First-principles data

1. Ga₂B₂As₃Sb (space group P3m1, No. 156), +2% biaxial (101̄0) strain at constant perpendicular cell length: hybrid DFT (HSE06) theoretical energy band gap 0.00 eV
2. Ni₃Fe₃Mn (space group R3m, No. 160): DFT (r2SCAN) theoretical energy band gap 0.00 eV
3. lonsdaleite (carbon): DFT (r2SCAN) B0 451 GPa; vs experiment: C (diamond, Fd-3m): bulk modulus 443 GPa
4. GeBr₃ (space group R3̄, No. 148), fixed GeI₃ cell: rev-vdW-DF2 me* 1.33 m_0
5. Zn₇Ir (space group Fm3̄m, No. 225): DFT (r2SCAN) theoretical energy band gap 0.00 eV
6. Ga₄Ag₂YCa (space group Amm2, No. 38), -4.5% uniaxial deformation along [100]: DFT-PBEsol DOS near EF (about ±0.2 eV) 0.293 states/eV per atom, strain energy Es 13.34 meV per atom, applied uniaxial stress (σ > 0 for tension) -4.927 GPa
7. cadmium metastannate (space group R3̄c, No. 167), biaxial ε∥ = +2%, (0001) plane: DFT (r2SCAN) strong-absorption onset (α = 10 μm⁻¹) 3.131 eV, optical reflectance for 589 nm light 15.80 %, n at 589 nm 2.309, n at 193 nm 2.258, k at 193 nm 0.832
8. Zr5TaGe4 (space group P4/m), -1% biaxial strain in the (001) plane: rVV10 (remark: doubtful: the k-mesh, or the interpolation on it, may be too coarse) DOS near EF (about ±0.2 eV) 0.675 states/eV per atom
9. Ga₈N₂AsP₃Sb₂ (space group C2, No. 5): r²SCANh theoretical energy band gap 1.59 eV
10. C₉H₈ClNO₃ (space group P1̄, No. 2), at 1.5 GPa: r²SCAN+D3(BJ) (remark: doubtful: the cell isn't fully relaxed) me* 2.62 m_0
11. RuCo₂Si₂ (space group R3m, No. 160): DFT (r2SCAN) theoretical energy band gap 0.00 eV
12. TiTa2RhAl8 (space group Pmm2): PET-OMat-S (machine-learned potential) average volume per atom 15.7 Å³ per atom
13. PbSrBa (space group P4/nmm, No. 129): HISS minimum optical phonon frequency ω_min at the Γ point (imaginary modes negative) 33.56 cm^-1
14. GaAg₂Mg₆ (space group P3̄m1, No. 164): PET-MAD-S 1.6 (machine-learned potential) formation energy -0.10 eV/atom
15. ZnCdMgSe₂S (space group P1, No. 1): DFT (r2SCAN) average volume per atom 24.6 Å³ per atom
16. GaIn₂Mg₃Ba₃ (space group P6̄2m, No. 189), biaxial ε∥ = +2%, (112̄0) plane: SevenNet-0 (machine-learned potential) average volume per atom 33.5 Å³ per atom
17. B2 ZrCu: DFT (LDA) (remark: doubtful: it includes the strain energy of another functional's geometry) formation energy -0.12 eV/atom
18. Mo₃ReS₈ (space group Imm2, No. 44): r²SCAN+D3(BJ) average volume per atom 17.8 Å³ per atom
19. CrCs₄Se₄ (space group I4̄2m, No. 121): MACE-MPA-0+D3(BJ) (machine-learned potential) average volume per atom 40.4 Å³ per atom
20. PdCu6Ge (space group P-6m2): MS1 DOS near EF (about ±0.2 eV) 0.286 states/eV per atom
21. Rh₃Ru₄ (space group I4/mmm, No. 139): PET-OMat-S (machine-learned potential) B0 273 GPa
22. alpha-nitrogen (N), shear strain of +1.5% between the [001] and [110] directions: HSE06+D3(BJ) theoretical direct band gap 9.451 eV; vs experiment: N2 (Pa-3): optical gap 8.5 eV (film, 6 K, VUV absorption)
23. VCr₃MgSe₈ (space group R3m, No. 160): DFT-PBEsol (remark: doubtful) orientationally averaged effective hole mass (harmonic average) 0.583 m_0
24. HgAgPS₂O₂ (space group C2, No. 5): LAK (remark: doubtful: it relaxed to a cell whose proportions differ from the given one's by over 8%) theoretical energy band gap 1.66 eV